Na4MgSi2Se6 in C2, Si-site Sb, 1 of 4 replaced by mBJ → computed maximum bandgap in the neighbourhood of the Fermi energy 1.516 eV, computed energy gap between occupied and unoccupied states 0.000 eV [measured: undoped Na4MgSi2Se6 (C2): band gap = 2.85 eV (UV-vis-NIR diffuse reflectance)]
MgCu2-type lanthanum dialuminide, neutral interstitial N, 24-site supercell, μ_Al at the Al-rich limit by LDA (remark: doubtful: it includes the strain energy of another functional's geometry) → formation energy -1.48 eV
intermetallic MgV2Pd9 in P4/mmm, neutral missing Mg atom, 48-atom host supercell by PBEsol → near-Fermi-level density of states (DOS, window half-width ≈ 0.4 eV) 0.955 states/eV per atom, net spin magnetic moment per cell 0.004 μB, maximum atom-resolved spin moment 0.065 μB
intermetallic Ti5Pd3 in P4/mmm, neutral missing Pd atom (site 2 of 2), 32-site supercell, μ_Ti at the Ti-rich limit by HSE06 (remark: doubtful: it includes the strain energy of another functional's geometry) → formation energy 1.41 eV
calcium hafnium oxide in R-3, (11-20)-oriented surface, 11.0-Å-thick slab by HISS → computed smallest direct gap 6.050 eV
ordered TaW0.5Mo0.5 in P4mm by r2SCAN → enthalpy of formation -0.11 eV per atom
intermetallic Zr2CrTiMn2 in Cmcm by PBEsol → near-Fermi-level density of states (DOS, window half-width ≈ 0.4 eV) 1.025 states/eV per atom, G_Hill 35.67 GPa, Hill-averaged Young's modulus 100.2 GPa, maximum zone-centre phonon frequency ω_max of the modelled cell 340.1 1/cm, Poisson's ratio νH in the Hill approximation 0.404, longitudinal wave speed cL in a polycrystal 5.533 km/s
Ti3VC2N2 in Cm, (010)-oriented surface, 7.4-Å-thick slab by HSE06 (remark: doubtful: it includes the strain energy of another functional's geometry) → surface formation energy 3.15 J/m^2
strontium tin selenide SrSn2Se3 in P-3m1, (10-10)-oriented surface, 11.1-Å-thick slab by HSEsol → conduction band minimum below the vacuum level 4.19 eV
intermetallic Rh3Ga, (111)-oriented film, t ≈ 13 Å, outermost Ga atoms replaced with In by PBEsol → near-Fermi-level density of states (DOS, window half-width ≈ 0.2 eV) 1.267 states/eV per atom
intermetallic Ti2CoCu3Al2 in Pm, neutral Ti-on-Al antisite defect (5-fold site), 32-atom host supercell by PBEsol → near-Fermi-level density of states (DOS, window half-width ≈ 0.4 eV) 0.725 states/eV per atom
GeGaF5 in C2/c by PBEsol → average bond length from Ge to its 7 closest atoms 2.555 angstrom
rubidium zinc phosphide RbZnP in P63/mmc, P-site Ge, 1 of 18 replaced by r²SCAN+SOC → computed maximum bandgap in the neighbourhood of the Fermi energy 0.833 eV, computed energy gap between occupied and unoccupied states 0.000 eV
pentavanadium octasulfide in C2/m, vanadium-site Au (site 1 of 3), 1 of 10 replaced by PBEsol → near-Fermi-level density of states (DOS, window half-width ≈ 0.4 eV) 0.709 states/eV per atom, degree of spin polarisation around EF 14.39 %, net spin magnetic moment per cell 3.696 μB, maximum atom-resolved spin moment 1.365 μB
Ge3SSeTe in Cm, (010)-oriented surface, 4.0-Å-thick slab by HSEsol → IP 5.34 eV
CaYAuSeTe2 in Cmcm, Co substituting for Au, 1 in 6 by r2SCAN → net spin magnetic moment per cell 2 μB, maximum atom-resolved spin moment 1.876 μB
AuAg8 in I4/mmm, (100) surface, 4.3 Å film by GAM → work function φ 3.99 eV
calcium indium nitride CaInN in P4/nmm, (110)-oriented surface, 10.2-Å-thick slab by PET-OMat-S (machine-learned potential) → surface formation energy 0.38 J/m^2
Pb2SnSeTe2 in P3m1, (11-20) surface, 11.1 Å film by HSE06 → IP 4.82 eV
intermetallic VPdAu in I4mm, (110)-oriented surface, 9.7-Å-thick slab by PBEsol → work function φ 4.79 eV
intermetallic VCo2Ga3 in P4/mmm, (110)-oriented surface, 3.9-Å-thick slab by PBEsol → computed band-gap energy 0.00 eV
intermetallic SrCa2Au3 in P4/mmm, (101)-oriented surface, 10.3-Å-thick slab by WC → surface formation energy 1.14 J/m^2
bcc gold, (311)-oriented surface, 6.4-Å-thick slab by r2SCAN → mean nearest-neighbour distance 2.762 angstrom, slab thickness between the outermost nuclei 4.739 angstrom, shortest interatomic distance d_min 2.757 angstrom
Si3CO8 in C2 by WC → electron band mass 1.28 m_0
Nb4ZnSnC2 in P-6m2, neutral Sn-on-Nb antisite (site 1 of 2), 32-atom cell, from the pure elements by optPBE-vdW (remark: doubtful: it includes the strain energy of another functional's geometry) → formation energy 4.56 eV
magnesium tantalum vanadium oxide MgTaVO6 in Cm by PBEsol → incompressibility 113 GPa
intermetallic Sc2Ag3Ga2 in Cmmm, (100)-oriented surface, 10.3-Å-thick slab by HISS → near-Fermi-level density of states (DOS, window half-width ≈ 0.2 eV) 0.443 states/eV per atom
lanthanum indium oxide in P21/m, (010)-oriented surface, 4.1-Å-thick slab by HSE06 → computed smallest direct gap 4.201 eV
Rb2CdF2Cl2, (100) film, about 9 Å thick (on the ordered crystal's own axes), with Hg for the outermost Cd by vdW-DF-cx → IP 5.40 eV
potassium magnesium cobalt hydride K2MgCoH6 in P-3, neutral missing H atom, 30-atom host supercell by PBEsol → near-Fermi-level density of states (DOS, window half-width ≈ 0.4 eV) 0.223 states/eV per atom
scheelite zirconium orthogermanate, Zr-site Bi, 25% Bi substitution by TASK → computed maximum bandgap in the neighbourhood of the Fermi energy 3.743 eV, computed energy gap between occupied and unoccupied states 0.000 eV
BaNi2Si in Pmmn by TM → near-Fermi-level density of states (DOS, window half-width ≈ 0.2 eV) 0.486 states/eV per atom